Compound & Space group & System & measured & Functional & Remark & Result \\
\hline
Si9Ge3N16 & P1 & neutral N vacancy (site 3 of 16), 28-atom cell, from the pure elements & - & DFT-r2SCAN & doubtful: it includes the strain energy of another functional's geometry & formation energy 5.98 eV \\
ordered Hf$_{0.4}$Zr$_{0.2}$Ti$_{0.4}$N & No. 12 & $\mathrm{Sn_{Ti}}$, 1 in 6 & - & DFT-PBE & - & density of states within about 0.4 eV of the Fermi level 0.338 states/eV per atom \\
D023 Al$_{3}$Hf(100) surface & No. 139 & 5.9 Å film & - & MACE-MPA-0 (machine-learned potential) & - & surface energy 1.65 J/m² \\
AlLaH$_{6}$(11$\bar{2}$0) surface & No. 166 & 6.4 Å film & - & HSE06@PBE & - & theoretical smallest direct gap 3.882 eV \\
Si$_{4}$C$_{3}$Ge & No. 38 & $\mathrm{Ga_{Si}}$ (next to 4 C), 1 in 16 & - & DFT-PBEsol & - & substitution energy -0.47 eV \\
GaIn$_{2}$PAs$_{2}$ & No. 44 & - & - & DFT-PBEsol & doubtful & shear modulus (Hill average) 31.48 GPa; Young's modulus (Hill average) 80.49 GPa; Poisson's ratio (Hill average) 0.278; Vickers hardness (empirical estimate) 4.754 GPa; longitudinal speed of sound in a polycrystal 4.421 km/s; transverse speed of sound in a polycrystal 2.450 km/s \\
CoSbO$_{4}$(110) surface & No. 74 & 8.4 Å film & - & vdW-DF & - & surface energy 0.94 J/m² \\
GaAlO3 & R-3 & (11-20) surface, 4.9 Å film & - & HSE06@PBE & - & electron affinity 4.49 eV \\
AgPdRb$_{2}$F$_{6}$ & No. 139 & neutral $\mathrm{V_{F}}$, 30-atom cell & - & DFT-r2SCAN & doubtful: this method may have relaxed the cell to another structure than the given one & density of states within about 0.4 eV of the Fermi level 0.205 states/eV per atom \\
4H-Cu(10$\bar{1}$0) surface & No. 194 & 4.5 Å film & Cu (Fm-3m): mean surface energy = 1.78 J/m² & EAM (force field) & - & surface energy 1.58 J/m² \\
Sn$_{2}$Ag(111) surface & No. 225 & 15.7 Å film & - & DFT-PBE & - & work function 4.11 eV \\
AlB2-type YB$_{2}$ & No. 191 & neutral $\mathrm{O_{i}}$, 24-atom cell, Y-rich & - & r²SCAN+rVV10 & doubtful: it includes the strain energy of another functional's geometry & formation energy -2.45 eV \\
BiAgS(010) surface & No. 62 & 4.4 Å film & - & DFT-PBE & - & surface energy 0.21 J/m² \\
A15 Ti3Ir & Pm-3n & - & a = 5.008 Å (polycrystal, 295 K, powder XRD) & DFT-PBEsol & - & lattice constant a 4.952 Å \\
TaTiSi$_{4}$(110) surface & No. 22 & 4.2 Å film & - & DFT-PBE & - & work function 4.08 eV \\
NbSSe & - & 2D sheet & - & DFT (LDA) & - & work function 6.02 eV \\
B$_{4}$N$_{3}$P & No. 166 & 2D sheet, 3 layers & - & PBE+D3(BJ) & - & theoretical band gap 2.61 eV \\
ordered PbS$_{0.5}$Se$_{0.5}$ & No. 166 & neutral $\mathrm{V_{S}}$, 28-atom cell & undoped PbS0.5Se0.5 (alloy, Fm-3m): band gap = 0.33 eV (300 K) & DFT (LDA) & - & theoretical widest gap near the Fermi level 0.385 eV; theoretical gap between filled and empty levels 0.385 eV \\
In3AlP4 & P3m1 & (11-20) surface, 4.1 Å film & In3AlP4 (alloy, P63mc): band gap = 2.05 eV (nanostructure, 300 K, cathodoluminescence) & HSE06@PBE & - & theoretical band gap 2.75 eV \\
ordered Sc$_{0.5}$In$_{0.5}$Co$_{3}$N & No. 123 & neutral $\mathrm{V_{Co}}$ (site 2 of 3), 40-atom cell, from the pure elements & - & DFT-PBEsol & - & formation energy 0.33 eV \\
alpha-cristobalite SiO$_{2}$ & No. 92 & neutral $\mathrm{Cu_{i}}$, 24-atom cell & - & DFT-r2SCAN & - & net spin moment of the cell 1 μB; largest spin moment on one atom 0.305 μB \\
Al$_{2}$NP(11$\bar{2}$0) surface & No. 156 & 5.2 Å film & - & DFT-r2SCAN & - & ionization potential 5.56 eV \\
ordered In$_{0.4}$Al$_{0.6}$P$_{0.8}$As$_{0.2}$(100) surface & No. 44 & 4.0 Å film & - & DFT-PBE & - & electron affinity 3.83 eV \\
4H-SiC & - & $\mathrm{Sb_{Si}}$ (site 2 of 2), 1 in 16 & - & PET-OMat-S+D3(BJ) (machine-learned potential) & - & substitution energy 3.60 eV \\
ZrTiGeSi3 & C2 & (100) surface, 8.6 Å film & - & DFT (LDA) & - & surface energy 1.80 J/m² \\
Pt5S3Se7 & P3m1 & Bi substituting for Se (site 6 of 7), 1 in 21 & - & rev-vdW-DF2 & - & substitution energy 0.49 eV \\
ordered W$_{0.5}$Mo$_{0.5}$S$_{2}$ & No. 51 & 2D sheet, 1 layer & bulk W0.5Mo0.5S2 (alloy, 2H, P63/mmc): smallest direct gap = 1.94 eV (80 K, reflectance spectroscopy) & HSE06@PBE & - & theoretical smallest direct gap 2.372 eV \\
AlAu$_{2}$ & - & (001)-oriented film, about 9 Å thick, with In for the outermost Au & - & revPBE & doubtful & density of states within about 0.2 eV of the Fermi level 0.419 states/eV per atom \\
Cu$_{2}$GeSe$_{3}$(010) surface & No. 9 & 6.0 Å film & - & DFT-r2SCAN & - & mean distance to the nearest neighbour 2.368 Å; distance between the film's outermost nuclei 4.471 Å; shortest distance between two atoms 2.339 Å \\
ordered Hf$_{0.5}$Ti$_{1.5}$N & No. 31 & $\mathrm{C_{N}}$ (next to 2 Hf and 4 Ti), 25% C & - & DFT-PBEsol & - & density of states within about 0.4 eV of the Fermi level 0.544 states/eV per atom \\
ordered In$_{0.5}$Al$_{0.5}$Sb & No. 115 & - & - & PET-MAD-S 1.6+D3(BJ) (machine-learned potential) & - & shear modulus (Hill average) 22.34 GPa; Young's modulus (Hill average) 58.01 GPa; elastic constant C11 82.98 GPa; elastic constant C12 23.34 GPa; elastic constant C13 37.97 GPa; elastic constant C33 66.76 GPa \\
SnInK & No. 216 & neutral $\mathrm{Sn_{In}}$, 24-atom cell & - & optB88-vdW & - & density of states within about 0.4 eV of the Fermi level 0.192 states/eV per atom \\